Computed values

BLYP predicts that In3Ga2AlSb6 (Pmm2, orthorhombic) has a theoretical gap between filled and empty levels of 0.000 eV.
DFT-r2SCAN predicts that MoPt2 (Cmcm, orthorhombic) has a lattice constant a of 8.326 Å, a lattice constant b of 4.829 Å and a lattice constant c of 4.525 Å.
r2SCAN+rVV10 predicts that CsMnF4 (P4/n, tetragonal) has a largest spin moment on one atom of 3.429 μB. Measurements on CsMnF4 (P4/n) find an ordered moment of 4 μB (for Mn, 2.2 K, neutron powder diffraction).
DFT-r2SCAN gives a (11-20) film of InAu2SbBi2 (about 9 Å thick (on the ordered crystal's own axes), with Al for the outermost In) a work function of 4.15 eV.
N12 gives a (11-20)-oriented surface of Co3Cu2Al2 (R3m, rhombohedral) (film thickness 6.5 Å) a net moment of 0.65 μB per atom.
HSE06+D3 predicts that a two-dimensional structure of InGa5Te3Se3 (Cm, monoclinic) (2-layer) (remark: doubtful) has an ionization potential of 5.56 eV.
DFT-r2SCAN predicts that a neutral Sn-on-Ge antisite (site 5 of 6) in Sn7Ge6Si3 (P3m1) (48-atom cell) has a mean outward shift of the defect site's first shell of neighbours of 0.139 Å and a largest shift of a host atom of 0.162 Å.
DFT-PBEsol predicts that Cd substituting for Mn in L21 Co2MnGa (site fraction 1/8) has a density of states within about 0.4 eV of the Fermi level of 0.780 states/eV per atom, a spin polarisation near the Fermi level of 43.05 % and a largest spin moment on one atom of 2.748 μB.
r2SCAN+rVV10 predicts that a (11-20)-oriented surface of LaNiGe (P63/mmc, hexagonal) (film thickness 4.1 Å) has a density of states within about 0.2 eV of the Fermi level of 1.414 states/eV per atom.
DFT-PBEsol gives the (001) surface of Rb2AgPS4 (P-1) (10.1 Å film) an ionization potential of 4.04 eV.
DD-r2SCANH predicts that Zn substituting for Cu (site 2 of 3) in Ag3Cu3P2S8 (P1, triclinic) (site fraction 1/6) (remark: doubtful) has a theoretical widest gap near the Fermi level of 1.202 eV. Measurements on undoped Ag1.5Cu1.5PS4 (alloy, Pmn21) find a band gap of 2.37 eV (diffuse reflectance).
DFT-PBEsol gives Ac2S2Te (P-3m1, trigonal) a volume of 32.1 Å³ per atom.
r2SCAN+D3(BJ) predicts that TiSn3S5Se3 (P1, triclinic) has a lattice constant a of 3.659 Å, a lattice constant b of 6.399 Å and a lattice constant c of 12.54 Å.
DFT-r2SCAN predicts that B3 LiCl has an energy of formation of -2.07 eV per atom. Measurements on LiCl (Fm-3m) find a formation enthalpy of -408.6 kJ/mol, or -2.117 eV/atom (298 K).
PBEsol+D3(BJ) predicts that a two-dimensional structure of SnZnTe2 (P63mc, hexagonal) (1L) has an energy of formation of 0.10 eV per atom.
MACE-MPA-0 (machine-learned potential) predicts that LaY2Fe2Ni7 (C2, monoclinic) has a transverse speed of sound in a polycrystal of 2.544 km/s and an elastic Debye temperature of 342.5 K.
DFT-PBEsol predicts that a (010)-oriented surface of RbGaP (C2/m, monoclinic) (film thickness 9.9 Å) has an ionization potential of 2.50 eV.
r2SCAN+rVV10 predicts that Si substituting for Ni in rhombohedral LaNiO3 (site fraction 1/8) has a density of states within about 0.4 eV of the Fermi level of 0.078 states/eV per atom, a net spin moment of the cell of 8 μB and a largest spin moment on one atom of 1.435 μB.
DFT-HSE06 predicts that a neutral Li interstitial in RbIrPoO6 (P312) (27-atom cell) has a theoretical widest gap near the Fermi level of 0.587 eV, a theoretical gap between filled and empty levels of 0.587 eV, a net spin moment of the cell of 5 μB and a largest spin moment on one atom of 1.101 μB.
DFT-r2SCAN gives a (0001)-oriented surface of IrCo2Al4 (R-3m, rhombohedral) (film thickness 6.5 Å) a density of states within about 0.2 eV of the Fermi level of 0.625 states/eV per atom.
DFT-r2SCAN predicts that a neutral Ga monovacancy (site 5 of 7) in Ga7NP2As4 (P1, triclinic) (28-atom cell, chemical potentials of the pure elements) has a defect formation energy of 4.30 eV.
DFT-r2SCAN predicts that a neutral Te monovacancy (site 4 of 6) in CdHg5Te6 (P3m1, trigonal) (periodic cell with 36 atoms) has a mean outward shift of the defect site's first shell of neighbours of -0.132 Å and a largest shift of a host atom of 2.467 Å.
SevenNet-0 (machine-learned potential) predicts that NbTa2NiAl8 (Fmmm, orthorhombic) has a volume of 15.7 Å³ per atom.
HSEsol gives a neutral O interstitial in CoPdSb2 (P-3m1) (36-atom cell) a density of states within about 0.4 eV of the Fermi level of 0.396 states/eV per atom.
r2SCAN0 gives P substituting for N in CaBe2N2 (I4/mcm, tetragonal) (site fraction 1/16) a theoretical widest gap near the Fermi level of 4.126 eV and a theoretical gap between filled and empty levels of 4.126 eV.
DFT-PBEsol gives PdMnNi3 (Imm2) a lattice constant a of 2.621 Å, a lattice constant b of 3.448 Å, a lattice constant c of 12.98 Å, a density of 9.550 g/cm³, a mean distance to the nearest neighbour of 2.494 Å and a mean distance from Pd to its 12 nearest neighbours of 2.589 Å.
DFT-HSE06 gives a (010)-oriented film of Mg3Ga2Al (~7 Å slab cut parallel to {001} of the tetragonal parent structure, with In occupying the outermost Mg sites) (remark: doubtful) a density of states within about 0.2 eV of the Fermi level of 0.361 states/eV per atom.
HISS gives FeB (Cmcm) a net moment of 1.47 μB per atom. As measured, FeB (Pnma) has a saturation moment per atom of 0.56 μB (extrapolated to 0 K).
vdW-DF-C09 predicts that a two-dimensional structure of LiCrBr4 (P2/m, monoclinic) (1L) has a net moment of 0.50 μB per atom.
HSE12s predicts that Sr5MgIn4 (P4/mmm, tetragonal) has a density of states within about 0.2 eV of the Fermi level of 0.484 states/eV per atom.
DFT-r2SCAN gives a neutral O vacancy (next to 1 Co, 1 Fe and 2 Ni) in CoFeNiO4 (Imma) (28-atom cell) a net spin moment of the cell of 34 μB and a largest spin moment on one atom of 3.783 μB.
SevenNet-0+D3(BJ) (machine-learned potential) gives a neutral O vacancy (next to 2 Al) in LaAlGeO5 (C2/c) (32-atom cell, from the pure elements) a defect formation energy of 6.32 eV.